Formula, Symmetry, System, Method, Remark, Result, experimental value
PtSSe, P-3m1, -, PBE+D3(BJ), -, volume 18.4 Å³/atom, -
HfS8Zr3, Cmmm, -, SevenNet-l3i5 (machine-learned potential), doubtful: it relaxed to a cell whose proportions differ from the given one's by over 8%, formation energy -1.30 eV/atom, -
ClH2Li2Sb, Pm, -, DFT-HSE06, -, calculated band gap 1.05 eV, -
tetragonal O3SrTi, I4/mcm, "-3.6% biaxial strain in the (001) plane, other dimensions held", DFT-PBE, doubtful, electron effective mass 0.67 m_e, "unstrained O3SrTi (I4/mcm): electron mass = 1.5 m_e (single crystal, quantum oscillations)"
O6Pb2TiZr, Amm2, -, DFT-PBE, doubtful, electron effective mass 0.34 m_e, -
Sc2TeSe, P3m1, -, rev-vdW-DF2, -, density of states within about 0.4 eV of the Fermi level 0.570 states/eV per atom, -
Ge2NiPt, Pmn21, +1% biaxial strain in the (001) plane, DFT-r2SCAN, -, "density of states within about 0.2 eV of the Fermi level 0.301 states/eV per atom; energy relative to the unstrained cell 1.784 meV/atom; mean in-plane stress, positive in tension 2.125 GPa", -
CoNiRu2Si8, P2/m, -, DFT-r2SCAN, -, formation energy -0.33 eV/atom, -
La2CuMg, P4/mmm, -, DFT-PBE, -, calculated band gap 0.00 eV, -
Mo3Se3Te5W, Pm, +3% biaxial strain in the (001) plane, DFT (LDA), -, density of states within about 0.4 eV of the Fermi level 0.372 states/eV per atom, -
CSnVZr, Pmm2, -, LAK, doubtful: it includes the strain energy of another functional's geometry, formation energy 0.63 eV/atom, -
γ-AlTi, -, -, DFT-PBE, -, density of states within about 0.2 eV of the Fermi level 0.908 states/eV per atom; mean Fermi velocity 3.694 10⁵ m/s; shear modulus (Hill average) 68.55 GPa; Young's modulus (Hill average) 171.2 GPa; elastic constant C11 194.8 GPa; elastic constant C12 63.42 GPa, "AlTi (γ, P4/mmm): shear modulus = 70.1 GPa, Young's modulus = 170 GPa (approximate value)"
Na6LiAgS4, C2/m, +2% biaxial strain in the (010) plane, DFT-PBEsol, -, longest distance from Na to its first shell of neighbours 3.516 Å; strain normal to the (010) plane -1.829 %, -
CaYAsS, P4/mmm, -, DFT-PBEsol, -, elastic constant C33 162.3 GPa; elastic constant C44 38.73 GPa, -
4H-Cu, -, -, PET-OMat-S (machine-learned potential), -, lowest optical phonon at the zone centre (negative if imaginary) 75.86 cm⁻¹, -
Bi2Eu2Pb, Ibam, -, PBE+U, -, formation energy -0.53 eV/atom, -